| crystal | symmetry | case | method | remark | result | observed |
|---|---|---|---|---|---|---|
| trigonal ordered AlP₀.₅Sb₀.₅ | #156 | - | WC | - | calculated widest gap near the Fermi level 0.219 eV; calculated gap between filled and empty levels 0.219 eV | - |
| vacancy-ordered double perovskite Rb2PtCl6 | Fm-3m | - | HSE06@PBE | - | calculated widest gap near the Fermi level 3.293 eV; calculated gap between filled and empty levels 3.293 eV | - |
| Hf2CN | C2/m | (100) surface, 4.9 Å film | DFT (PBE) | - | mean distance to the nearest neighbour 2.227 Å; distance between the film's outermost nuclei 3.178 Å; shortest distance between two atoms 2.208 Å | - |
| HfSnO4 | Cmmm | - | DFT-LDA | - | energy of formation -2.93 eV per atom | - |
| trigonal BaGa₃Sn₂ | #164 | - | DFT (PBEsol) | - | calculated band gap 0.00 eV | - |
| rhombohedral copper chromium disulfide (CuCrS₂) | #160 | with +3% equibiaxial strain applied parallel to (0001) | DFT (PBEsol) | - | lattice constant a 3.565 Å; lattice constant c 17.77 Å | unstrained CuCrS2 (R3m): a = 3.492, c = 18.87 Å |
| triclinic SnGe₄Si₇ | #1 | neutral Sn(Si) (site 1 of 7), 24-site supercell, all Δμ = 0 relative to the elemental phases | DFT (r2SCAN) | - | defect formation energy 0.53 eV | - |
| monoclinic ordered Ga₀.₈Al₀.₂P₀.₆Sb₀.₄ | #8 | - | DFT-LDA | - | energy of formation -0.28 eV per atom | - |
| (112̄0) hexagonal NiAg surface | #187 | 8.2 Å slab | DFT (PBE) | - | mean distance to the nearest neighbour 2.500 Å; distance between the film's outermost nuclei 7.217 Å; shortest distance between two atoms 2.332 Å | - |
| Ca6As3BrCl2 | P31m | - | PET-OMat-S (machine-learned potential) | - | energy of formation -1.66 eV per atom | - |
| orthorhombic LaY₂TaO₇ | #63 | - | DFT (PBEsol) | - | mean electron mass 1.76 electron masses | - |
| (112̄0) rhombohedral SbBN₂ surface | #160 | 4.3 Å slab | DFT (PBEsol) | doubtful: the cells may differ in a second way, such as a distortion that only some of them made, so their differences needn't come from the stated change | calculated band gap 0.33 eV | - |
| monoclinic ordered SiS₀.₂₅Se₁.₇₅ | #5 | - | PET-MAD-S 1.6 (machine-learned potential) | - | energy of formation -0.54 eV per atom | - |
| monoclinic BaSeS | #9 | - | SevenNet-0+D3(BJ) (machine-learned potential) | - | lowest optical phonon at the zone centre (negative if imaginary) 41.70 cm⁻¹ | - |
| orthorhombic FeCoNi | #44 | - | DFT (PBEsol) | - | density of states within about 0.2 eV of the Fermi level 1.087 states/eV per atom; mean Fermi velocity 2.559 10⁵ m/s; spin polarisation near the Fermi level -71.05 %; largest spin moment on one atom 2.551 μB | - |
| ordered Mg₀.₅Zn₀.₅O | - | (001)-oriented slab, thickness ≈ 9 Å, indexed as {100} in the underlying cubic cell | DFT (PBE) | - | lattice constant a 4.283 Å; lattice constant b 4.283 Å; mean distance to the nearest neighbour 2.122 Å; height between the outermost atoms 6.598 Å | - |
| ZrTiN2 | Pmmn | (100) surface, 6.2 Å film | PET-OMat-S (machine-learned potential) | - | surface energy 2.05 J/m² | - |
| rhombohedral ordered Ge₁.₅Si₁.₅N₄ | #166 | neutral Ge(Si) (6-fold site), 28-site supercell, all Δμ = 0 relative to the elemental phases | PBE+D3(BJ) | doubtful: it includes the strain energy of another functional's geometry | defect formation energy 2.57 eV | - |
| WP2 | C2/m | - | rSCAN | - | density of states within about 0.4 eV of the Fermi level 0.293 states/eV per atom | - |
| (100) orthorhombic ordered Ga₀.₂Al₀.₈Sb surface | #44 | 4.3 Å slab | r²SCAN+D4 | doubtful: it includes the strain energy of another functional's geometry | surface energy 0.60 J/m² | - |
| tetragonal WMoC | #119 | - | DFT (PBE) | - | lattice constant a 4.306 Å; lattice constant c 8.059 Å; density 12.97 g/cm³; mean distance to the nearest neighbour 2.083 Å; shortest distance between two atoms 2.064 Å | - |
| (010) monoclinic PbSn₂O₃ surface | #11 | 3.9 Å slab | DFT (PBEsol) | - | mean distance to the nearest neighbour 2.123 Å; distance between the film's outermost nuclei 2.044 Å; shortest distance between two atoms 2.079 Å | - |
| trigonal ordered AlAs₀.₅Sb₀.₅ | #156 | - | DFT (PBEsol) | - | calculated widest gap near the Fermi level 0.276 eV; calculated gap between filled and empty levels 0.276 eV | - |
| monoclinic lutetium niobate (LuNbO₄) | #4 | (001)-oriented surface, 10.7 Å slab | DFT (PBE) | - | ionization potential 3.81 eV | - |
| TaMoS2Te2 | P-6m2 | - | DFT (PBE) | - | density of states within about 0.4 eV of the Fermi level 0.527 states/eV per atom | - |
| GeBiSbTe4 | R3m | sheet, 2 layers | hybrid DFT (HSE06) | doubtful | electron affinity 4.10 eV | - |
| monoclinic magnesium metasilicate (MgSiO₃) | #12 | - | SevenNet-0 (machine-learned potential) | - | volume 10.4 Å³ per atom | MgSiO3 (Pbca): volume = 10.41 Å³/atom (diffraction) |
| (100) tetragonal CaNi₂Si₂ surface | #139 | 5.9 Å slab | DFT (PBEsol) | - | density of states within about 0.2 eV of the Fermi level 0.534 states/eV per atom | - |
| β-silicon nitride | - | Ga(Si), 1 of 12 replaced | DFT (PBE) | doubtful | net spin moment of the cell 0.364 μB; largest spin moment on one atom 0.147 μB | - |
| (100) α-cesium hydrogen difluoride surface | #140 | 6.1 Å slab | HSE06@PBE | - | calculated band gap 8.39 eV | - |
| (112̄0) hexagonal CaGa₂GeTe surface | #186 | 8.5 Å slab | DFT (PBE) | - | electron affinity 3.71 eV | - |
| cubic germanium(IV) nitride (Ge₃N₄) | #220 | Al(Ge), 1 of 12 replaced | DFT (PBE) | - | lattice constant a 6.903 Å; mean distance from the doped site to its 4 nearest neighbours 1.879 Å; change in volume per atom 0.253 % | - |